{"compound": "SrAl2O4", "space_group": "C2", "system": "+1.5% biaxial strain in the (010) plane", "method": "PBEsol", "calculated smallest direct gap [eV]": 4.249, "lab value": "unstrained SrAl2O4 (P21): optical gap 6.5 eV (onset of fundamental absorption in VUV spectra)"}
{"compound": "Ga5AlP4As2", "space_group": "P3m1", "system": "+1% uniaxial strain along [11-20]", "method": "HSE06", "calculated band gap [eV]": 1.08}
{"compound": "RbYS2", "space_group": "R-3m, no. 166", "method": "PBEsol", "lowest optical phonon at the zone centre (negative if imaginary) [cm⁻¹]": 78.34, "mean lattice thermal conductivity at 300 K [W/(m K)]": 4.226, "lattice thermal conductivity across the c axis at 300 K [W/(m K)]": 4.798, "lattice thermal conductivity along the c axis at 300 K [W/(m K)]": 3.081, "mean lattice thermal conductivity at 300 K with a single isotope of each element [W/(m K)]": 4.267}
{"compound": "ordered Mg0.25Zn0.75Se0.25Te0.75", "space_group": "R3m, no. 160", "method": "HSEsol", "calculated band gap [eV]": 2.19}
{"compound": "ordered Mg0.75Zn0.25Se", "space_group": "R-3m, no. 166", "method": "HSE06", "electron effective mass [m_e]": 0.26}
{"compound": "GaAl2As3", "space_group": "P3m1", "system": "-1% biaxial strain in the (10-10) plane", "method": "PBEsol", "energy relative to the unstrained cell [meV/atom]": 2.191, "mean in-plane stress, positive in tension [GPa]": -1.482}
{"compound": "SrMg2PtPb", "space_group": "I4mm, no. 107", "method": "HSE06", "remark": "without LO-TO splitting", "highest zone-center phonon [cm-1]": 253}
{"compound": "NbZrTi2N4", "space_group": "Pmm2, no. 25", "method": "r2SCAN", "formation energy [eV/atom]": -1.67}
{"compound": "YSc2In2N5", "space_group": "R-3m, no. 166", "system": "biaxial ε_∥ = -0.75%, (0001) plane", "method": "r2SCAN", "energy relative to the unstrained cell [meV/atom]": 2.125, "mean in-plane stress, positive in tension [GPa]": -3.336}
{"compound": "LiLu2TaO6", "space_group": "P21/c, no. 14", "system": "lattice parameters set to LiLa2TaO6 values", "method": "PBEsol", "remark": "without LO-TO splitting", "highest zone-center phonon [cm-1]": 704}
{"compound": "YRu2GeSi", "space_group": "I4mm", "system": "+3% biaxial strain in the (001) plane", "method": "r²SCAN+SOC", "volume [Å³/atom]": 17.7}
{"compound": "AgAlGeSe4", "space_group": "I-4, no. 82", "method": "r²SCAN+D3(BJ)", "mean electronic relative permittivity": 6.977, "long-wavelength refractive index (mean over directions)": 2.641}
{"compound": "ordered Sn0.5Ge0.5S0.5Se0.5", "space_group": "R3m, no. 160", "system": "biaxial ε_∥ = +4.5%, (0001) plane", "method": "PBEsol", "volume [Å³/atom]": 23.6}
{"compound": "LiScC", "space_group": "F-43m, no. 216", "system": "uniaxial strain ε = +1% along [111]", "method": "mTASK", "calculated smallest direct gap [eV]": 1.612}
{"compound": "CaZrSe2", "space_group": "P63/mmc", "method": "GW (G₀W₀@r²SCAN)", "calculated smallest direct gap [eV]": 1.050}
{"compound": "Cd4SSe2Te", "space_group": "I-4", "method": "r2SCAN", "elastic constant C33 [GPa]": 61.36, "elastic constant C44 [GPa]": 21.98, "highest zone-centre vibration of the computed cell [cm⁻¹]": 252.3, "Poisson's ratio (Hill average)": 0.362, "longitudinal speed of sound in a polycrystal [km/s]": 3.610, "transverse speed of sound in a polycrystal [km/s]": 1.677}
{"compound": "GaIn4As3P2", "space_group": "R3m", "method": "HSE06", "formation energy [eV/atom]": -0.34}
{"compound": "MgHg2MnTe4", "space_group": "P-4m2, no. 115", "method": "PET-OMat-S (machine-learned potential)", "remark": "not the ground state; without LO-TO splitting", "highest zone-center phonon [cm-1]": 252}
{"compound": "CaMg2Ag2", "space_group": "I4/mmm, no. 139", "system": "+2% biaxial strain parallel to (100), zero out-of-plane strain", "method": "PET-OMat-S (machine-learned potential)", "remark": "without LO-TO splitting", "highest zone-center phonon [cm-1]": 244}
{"compound": "K4SiCN4", "space_group": "C2/m", "method": "r2SCAN", "highest zone-centre vibration of the computed cell [cm⁻¹]": 1965}
{"compound": "Ca2SbBr", "space_group": "P4/mmm, no. 123", "method": "r2SCAN", "remark": "without LO-TO splitting", "highest zone-center phonon [cm-1]": 203}
{"compound": "Li5H4F", "space_group": "R-3m", "method": "AM05", "remark": "doubtful: it includes the strain energy of another functional's geometry", "formation energy [eV/atom]": -0.88}
{"compound": "TiSeTe", "space_group": "P-3m1, no. 164", "system": "lattice parameters set to HfSeTe values", "method": "r²SCAN+D3(BJ)", "calculated band gap [eV]": 0.00}
{"compound": "Sr4Bi2O", "space_group": "I4mm", "method": "PBEsol", "lowest optical phonon at the zone centre (negative if imaginary) [cm⁻¹]": 52.27, "mean lattice thermal conductivity at 300 K [W/(m K)]": 1.555, "lattice thermal conductivity across the c axis at 300 K [W/(m K)]": 1.953, "lattice thermal conductivity along the c axis at 300 K [W/(m K)]": 0.758, "mean lattice thermal conductivity at 300 K with a single isotope of each element [W/(m K)]": 1.557}